When RuMoN2 (ruthenium molybdenum nitride) (R-3m, #166) (in the TiMoN2 lattice) is calculated with LDA (VWN), the near-Fermi-level density of states (DOS, window half-width ≈ 0.2 eV) is 0.960 states/eV per atom and the average electron speed at the Fermi level is 3.205 10⁵ m/s.

We ran DFT (LDA) on intermetallic BaAuBi (P63/mmc, #194) and found that its volume is 30.6 Å³/atom. Experiment gives it a volume of 31.84 Å³/atom (diffraction).

We ran DFT-PBEsol on SmScSi (I4/mmm) (on the lattice of LuScSi) and found that its mean nearest-neighbor separation is 2.823 Å and its average of the 13 shortest interatomic distances from the Sm site is 3.303 Å.

We ran PBEsol+DMFT on intermetallic Co4AgSn5 (P4/mmm, #123) and found that its largest persistent d-electron local moment in the paramagnet is 0.359 μ_B, its max. d-shell μ_inst is 1.375 μ_B and its quasiparticle mass renormalization is 1.583.

When intermetallic PtCuNi (P3m1, #156) is calculated with DFT-r2SCAN, the near-Fermi-level density of states (DOS, window half-width ≈ 0.2 eV) is 0.781 states/eV per atom, the spin polarization near the Fermi level is -49.84 % and the maximum local spin moment is 1.024 μ_B.

When KCO2H (Cmcm, #63) (ε_biax = +2% in the (100) plane, all other strains zero) is calculated with r2SCANh, the optical reflectivity at a wavelength of 589 nm is 4.035 %, the n(589 nm) is 1.503, the extinction coefficient κ (λ = 589 nm) is 0.000, the n(193 nm) is 1.745 and the extinction coefficient κ (λ = 193 nm) is 0.007.

We ran MVS on SmNiRuGe2 (samarium nickel ruthenium germanide) (I-4m2, #119) (under 4.5 GPa pressure) and found that its near-Fermi-level density of states (DOS, window half-width ≈ 0.2 eV) is 1.161 states/eV per atom, its spin polarization near the Fermi level is 63.66 % and its maximum local spin moment is 5.334 μ_B.

When K4Au2PBi (Amm2, #38) (+2% strain applied along the [100] axis) is calculated with DFT-PBEsol, the calculated Eg is 0.93 eV.

When intermetallic TiTaCo5Pt (Pmm2, #25) is calculated with DFT-PBEsol, the wavenumber of the lowest-lying optical phonon at the Brillouin zone centre (negative if imaginary) is 120.5 cm^-1.

We ran DFT-r2SCAN on intermetallic TaNb2Mo2W6 (Cm, #8) and found that its minimum distance from Mo to its nearest neighbors is 2.732 Å and its longest Mo bond length in the first coordination shell is 2.793 Å.

We ran PET-OMAD-S (machine-learned potential) on Cd2Hg2Te3S (P1, #1) (ε = -3% along [001], all other strain components zero) and found that its total energy per atom referenced to zero strain is 4.877 meV/atom and its σ (uniaxial, tension positive) is -1.658 GPa.

We ran DFT-PBEsol on AgMnSi (silver manganese silicide) (P4/nmm, #129) and found that its near-Fermi-level density of states (DOS, window half-width ≈ 0.2 eV) is 0.389 states/eV per atom, its spin polarization near the Fermi level is -43.45 %, its polycrystalline shear modulus in the Voigt-Reuss-Hill approximation is 24.42 GPa, its Hill-averaged Young's modulus is 69.08 GPa, its C11 is 179.0 GPa and its C12 is 97.93 GPa.

When intermetallic Fe5Pt3 (I-4m2, #119) is calculated with PBEsol+DMFT, the largest persistent d-electron local moment in the paramagnet is 2.431 μ_B and the max. d-shell μ_inst is 2.713 μ_B.

We ran optB86b-vdW on Ga2Te2S3 (C2/m, #12) and found that its hole effective mass (harmonic mean over directions) is 0.215 m_e.

We ran PBEsol+DMFT on ZrMoSi (zirconium molybdenum silicide) (Pnma, #62) and found that its largest persistent d-electron local moment in the paramagnet is 0.093 μ_B, its max. d-shell μ_inst is 1.734 μ_B and its quasiparticle mass renormalization is 1.061.

When MoNi3Co2 (P-6m2) is calculated with MACE-MPA-0 (machine-learned potential), the volume is 11.8 Å³/atom.

When triiron boride (I-42m, #121) is calculated with MACE-MPA-0 (machine-learned potential), the C44 is 112.7 GPa, the VRH Poisson's ratio is 0.277, the longitudinal wave velocity of the polycrystalline aggregate is 6.628 km s⁻¹, the aggregate shear-wave velocity VS is 3.683 km s⁻¹ and the θD from elastic constants is 573.6 K. As measured, Fe3B (amorphous) has a Poisson's ratio of 0.32 (293 K).

We ran DFT (LDA) on Ca4Mg2As2BiSb (Cm, #8) (-0.5% strain applied along the [001] axis) and found that its hole effective mass (harmonic mean over directions) is 0.365 m_e.

When selenious anhydride (Pmc21, #26) (-0.75% isotropic strain within the (100) plane) is calculated with HSE06+D3, the εzz (z normal to the (100) plane) is 0.058 %.

When K2CdSn (Cmcm) is calculated with DFT-r2SCAN, the unit cell dimension a is 10.92 Å, the length of lattice vector b is 8.587 Å, the c lattice constant is 6.448 Å, the theoretical density is 3.397 g/cm3 and the mean nearest-neighbor separation is 3.256 Å.

We ran DFT-r2SCAN on BaMgAg2V2O8 (P-3, #147) (-1.6% strain applied along the [0001] axis) and found that its total energy per atom referenced to zero strain is 1.232 meV/atom and its σ (uniaxial, tension positive) is -1.572 GPa.

When C6H11NO5 (P1, #1) is calculated with HSE06+D3, the unit cell dimension a is 5.360 Å, the length of lattice vector b is 5.775 Å, the c lattice constant is 6.527 Å, the theoretical density is 1.611 g/cm3, the mean nearest-neighbor separation is 1.078 Å and the minimum distance from N to its nearest neighbors is 1.037 Å.

We ran SevenNet-0+D3(BJ) (machine-learned potential) on SnP (Cmc21) and found that its volume is 26.0 Å³/atom.

When PtAl4Si (platinum aluminum silicide) (P4/mmm, #123) is calculated with DFT (LDA), the volume is 17.0 Å³/atom.

We ran DFT-HSE06 on CoAlNO (Pmc21, #26) (remark: not the ground state) and found that its total magnetic moment per atom is 0.75 μB/atom.

When TiBrI2 (Ama2, #40) (+3% strain applied along the [010] axis) is calculated with r2SCAN+D3(BJ), the longest I bond length in the first coordination shell is 2.796 Å and the average Poisson strain is -0.341 %.

When Sn4Se5S3 (Pm, #6) is calculated with rVV10 (remark: doubtful), the hole effective mass (harmonic mean over directions) is 0.860 m_e.

We ran G0W0+BSE on C8H10N2O6 (P1, #1) and found that its binding energy Eb of the lowest-energy direct exciton is 2.718 eV and its refractive index at 589 nm including excitonic effects is 1.595.

When Yb6O6SeS2 (P-31m, #162) is calculated with DFT-r2SCAN, the bulk elastic modulus is 138 GPa.

When C8H8Br4 (P21/c) (at 1.5 GPa) is calculated with HSE06+D3(BJ), the calculated minimum direct energy gap is 4.546 eV and the hole effective mass (harmonic mean over directions) is 1.287 m_e.

When Cr2Al (I4/mcm) is calculated with RPA@r2SCAN (remark: doubtful: it includes the strain energy of another functional's geometry), the ΔEf is 0.27 eV atom⁻¹. When Cr2Al (C11, I4/mmm) is measured, the formation enthalpy is -32.7 kJ/mol.

When MnBiO4 (manganese bismuth oxide) (I41/amd, #141) (parallel spin alignment) is calculated with LDA+U, the total magnetic moment per atom is 0.33 μB/atom.